Simulation summary

## CuGeAl2Te5 (space group P3m1, trigonal)
rev-vdW-DF2 results
remark: doubtful
density of states within about 0.2 eV of the Fermi energy: 0.428 states/eV per atom

## Zn2SSe (space group Pmn21, orthorhombic)
GGA-PBE results
theoretical smallest valence-to-conduction band gap at the same k-point: 1.635 eV

## Ba2ZrTiO6 (space group Fm-3m, cubic), -0.5% strain applied along the [110] axis
DFT-LDA results
ρ_calc: 6.410 g/cm^3
mean nearest-neighbour (NN) spacing: 2.150 angstrom
d_min(O–first shell): 1.959 angstrom
maximum distance from O to its first-shell neighbors: 2.084 angstrom
average strain perpendicular to the loading direction: 0.129 %

## hexagonal cadmium telluride, B4-type starting model
GGA-PBE results
K0: 36 GPa
observed: CdTe (4-coordinated): bulk modulus 42 GPa

## HMnO2 (space group P21/c, monoclinic), +3% strain applied along the [100] axis
DFT-LDA results
density of states within about 0.4 eV of the Fermi energy: 0.433 states/eV per atom
spin polarization P close to the Fermi level: -90.16 %
largest local spin magnetic moment μ_spin: 1.875 Bohr magnetons
total energy per atom referenced to zero strain: 6.410 meV/atom
uniaxial stress (+ tensile, − compressive): 10.35 GPa

## SrAl6ZrO12 (space group C2, monoclinic), -1% (100) biaxial strain
GGA-PBE results
orientationally averaged effective hole mass (harmonic average): 2.499 m_0
total energy per atom referenced to zero strain: 1.591 meV/atom
direction-averaged in-plane stress σip (positive for tension): -1.877 GPa

## NaSbTe2 (space group R-3m), +3.6% uniaxial strain along [0001], other dimensions held
GGA-PBEsol results
mean nearest-neighbour (NN) spacing: 3.127 angstrom
d_min(Sb–first shell): 3.071 angstrom
maximum distance from Sb to its first-shell neighbors: 3.071 angstrom

## CoNiSi (space group F-43m, cubic)
GGA-PBE results
density of states within about 0.2 eV of the Fermi energy: 1.507 states/eV per atom
average Fermi velocity: 1.987 10⁵ m/s
spin polarization P close to the Fermi level: -63.07 %
largest local spin magnetic moment μ_spin: 1.191 Bohr magnetons

## MnFeP2Se6, atomically thin sheet
GGA-PBE results
CBM depth below vacuum: 4.44 eV

## alumina (space group Fdd2, orthorhombic)
GGA-PBE results
Voigt–Reuss–Hill shear modulus: 114.8 GPa
VRH Young's modulus: 287.0 GPa
Poisson's ratio (Hill): 0.251
polycrystalline longitudinal elastic wave velocity vl: 9.362 km/s
transverse elastic wave velocity in the polycrystal: 5.401 km/s
observed: Al2O3 (R-3c): Poisson's ratio 0.23; Al2O3 (corundum, R-3c): transverse speed of sound 6.12 km/s (slower of two shear branches); Al2O3 (phase not stated): shear modulus 148 GPa (ceramic), Young's modulus 390 GPa (filament); Al2O3 (α, R-3c): longitudinal speed of sound 11.2 km/s

## scandium arsenate (space group I-4, tetragonal)
GGA-PBE results
remark: doubtful
electron band mass: 1.15 m_0

## NbV (space group Cmmm), +2.4% biaxial strain in the (010) plane
GGA-PBEsol results
volume per atom: 15.6 Å3/atom

## ZrZnP (space group P-62m), +1.2% uniaxial strain along [0001]
PET-MAD-S 1.6 (machine-learned potential) results
volume per atom: 16.0 Å3/atom

## InGaSeTe (space group Ima2, orthorhombic), -3.6% (001) biaxial strain
r2SCAN meta-GGA results
maximum distance from Te to its first-shell neighbors: 2.812 angstrom
ε⊥ (normal to the (001) plane): 4.952 %

## CrPtTe4 (space group P2/m, monoclinic)
r2SCAN meta-GGA results
density of states within about 0.2 eV of the Fermi energy: 0.339 states/eV per atom
spin polarization P close to the Fermi level: 10.74 %
largest local spin magnetic moment μ_spin: 3.150 Bohr magnetons

## cubic scandium nitride, +1% strain applied along the [001] axis
r2SCAN meta-GGA results
volume per atom: 11.4 Å3/atom
observed: unstrained ScN (Fm-3m): volume 10.94 Å³/atom (diffraction)